{"compound": "gamma-germanium monoselenide", "space_group": "No. 186", "method": "M06-SX", "theoretical smallest valence-to-conduction band gap at the same k-point [eV]": 0.490, "observed": "GeSe (orthorhombic layered, Pnma): smallest direct gap 1.21 eV (300 K, photoreflectance)"}
{"compound": "Cd₃ZnSe₄", "space_group": "No. 160", "method": "hybrid DFT (HSE06)", "theoretical smallest valence-to-conduction band gap at the same k-point [eV]": 1.552, "hole conductivity effective mass (directional harmonic mean) [mₑ]": 0.284, "isotropic shear modulus μ (Hill approximation) [GPa]": 18.33, "aggregate Young's modulus Y (VRH) [GPa]": 49.24, "single-crystal elastic constant C11 [GPa]": 79.83, "single-crystal elastic constant C12 [GPa]": 38.75}
{"compound": "CdAuF₅", "space_group": "No. 2", "system": "-2.25% biaxial (001) strain at constant perpendicular cell length", "method": "hybrid DFT (HSE06)", "theoretical smallest valence-to-conduction band gap at the same k-point [eV]": 4.529, "hole conductivity effective mass (directional harmonic mean) [mₑ]": 1.882}
{"compound": "Zn₂Si₂P₃As", "space_group": "No. 5", "method": "M05", "theoretical smallest valence-to-conduction band gap at the same k-point [eV]": 2.917}
{"compound": "C6Cl4O2", "space_group": "P21/c", "system": "+4.5% biaxial strain in the (001) plane", "method": "SCAN0", "theoretical smallest valence-to-conduction band gap at the same k-point [eV]": 3.536}
{"compound": "Mg₃Zn₃S₅Se", "space_group": "No. 1", "method": "B3PW91", "theoretical smallest valence-to-conduction band gap at the same k-point [eV]": 4.014}
{"compound": "Sr₂HfZrF₁₂", "space_group": "No. 21", "method": "TPSS", "theoretical smallest valence-to-conduction band gap at the same k-point [eV]": 6.994}
{"compound": "Cd₂Zn₄S₅Te", "space_group": "No. 143", "method": "GW (G₀W₀@r²SCAN)", "theoretical smallest valence-to-conduction band gap at the same k-point [eV]": 2.806}
{"compound": "Li4In2Al2Se3S5", "space_group": "P1", "system": "+1% biaxial strain in the (100) plane", "method": "hybrid DFT (HSE06)", "theoretical smallest valence-to-conduction band gap at the same k-point [eV]": 3.567}
{"compound": "MgSnZn₂O₄", "space_group": "No. 10", "method": "DFT (r2SCAN)", "theoretical smallest valence-to-conduction band gap at the same k-point [eV]": 1.547}
{"compound": "Ac2SeH4", "space_group": "R-3m", "method": "hybrid DFT (HSE06)", "theoretical smallest valence-to-conduction band gap at the same k-point [eV]": 3.576, "isotropic shear modulus μ (Hill approximation) [GPa]": 40.71, "aggregate Young's modulus Y (VRH) [GPa]": 101.2, "single-crystal elastic constant C11 [GPa]": 139.6, "single-crystal elastic constant C12 [GPa]": 40.57, "single-crystal elastic constant C13 [GPa]": 28.54}
{"compound": "W2MoSe6", "space_group": "P-6m2", "system": "at 2 GPa", "method": "DD-RSH-CAM", "theoretical smallest valence-to-conduction band gap at the same k-point [eV]": 1.803}